Simulation summary

r²SCAN+D4 gives MoF$_{5}$ (C2/m) a net magnetic moment of 0.00 μB/atom.
DFT-PBE gives LBO (LiB$_{3}$O$_{5}$) a volume of 9.2 Å³/atom. Experimentally, LiB3O5 (Pna21) has a volume of 9.11 Å³/atom (198 K, diffraction).
DFT-PBE gives frankdicksonite (BaF$_{2}$) an electronic permittivity of 2.34. Measurements on it find an electronic permittivity of 2.1.
r²SCAN+D4 gives wurtz-stannite AgCd$_{2}$GaS$_{4}$ a calculated band gap of 1.62 eV. Measurements on it find an optical gap of 2.15 eV (orthorhombic, 300 K).